Calculated properties

compound, symmetry, theory, remark, result, lab value
Cd3Sb2O8, C2/c, r²SCAN, -, volume 13.0 Å³/atom, -
Cu1 V3 Zn1, "P4/nmm, #129", r²SCAN, -, density 7.05 g/cm³; energy above competing phases 14 meV/atom; cohesive energy 3.91 eV/atom; states at Fermi level 0.79 per eV per atom, -
P2 Sr1 Zn2, "P-3m1, #164", DD-RSH-CAM with spin-orbit coupling, -, calculated band gap 1.52 eV, "band gap 1.7 eV (powder, diffuse reflectance)"
Gd9 O28 Ta1 Ti6, "P1, #1", r²SCAN, the magnetic order is undecided, magnetic moment 0.16 μB/atom, -
La5GaTi4O17, Pnnm, r²SCAN, -, calculated band gap 3.04 eV, -
chalcopyrite CuAlS2, I-42d, r²SCAN, -, bulk modulus 88 GPa, bulk modulus 99 GPa (chalcopyrite)
Mg2 N5 Ti3, "R-3m, #166", r²SCAN, -, shear modulus 179 GPa; Young's modulus 427 GPa, -
Ti1 W7, "Im-3m, #229", "the bands' velocities (r2SCAN, with PBEsol's spin-orbit correction)", -, plasma energy in r2SCAN 5.26 eV, -